DFT results

Task: estimate the HSE06 result for orthorhombic La2O7Zr2 (Cmc2_1).
Answer: theoretical energy band gap 5.39 eV

Q: What does r²SCAN give for orthorhombic Al4Ba7Ge9 (Fmm2)?
A: The elastic shear modulus is 29 GPa and the elastic modulus (E) is 71 GPa.

Task: estimate the r²SCAN result for tetragonal Ir3Ti5 (P4/mmm).
Answer: formation energy per atom -0.81 eV/atom

Q: What does r2SCAN+rVV10 give for BiNiSe (P213)?
A: The formation energy per atom is -0.28 eV/atom.

Task: estimate the BEEF-vdW, on RPBE's structures result for the (100) surface plane of tetragonal CoFe3 (P4/mmm).
Answer: adsorption energy ΔE_O calculated with the BEEF-vdW functional -0.84 eV

Q: What does GGA-PBEsol give for NaNiAsO4 (R-3)?
A: The formation energy per atom is -1.30 eV/atom.

Q: What does GGA-PBEsol give for orthorhombic Ag2GeS2Se (Cmc2_1)?
A: The formation energy per atom is -0.20 eV/atom.

Task: estimate the r²SCAN result for orthorhombic BaNb2O6 (Pmma).
Answer: cell volume per atom 14.1 Å³ per atom
In experiments on BaNb2O6 (P21/c), the volume is 13.86 Å³/atom (diffraction).